{"formula": "LiLa₄B₃N₆", "sg": "Im3̄m", "xc": "GGA-PBE", "calculated density [g/cc]": 5.57, "signed distance to the hull of all other phases (positive above) [meV atom⁻¹]": 214, "cohesive energy E_c [eV per atom]": 5.95, "DOS at E_F [per eV per atom]": 0.50}
{"formula": "LiAlSi₂O₆", "sg": "C2/c", "xc": "GGA-PBE", "volume per atom [Å³ per atom]": 10.1, "expt.": "volume = 9.73 Å³/atom (293 K, diffraction)"}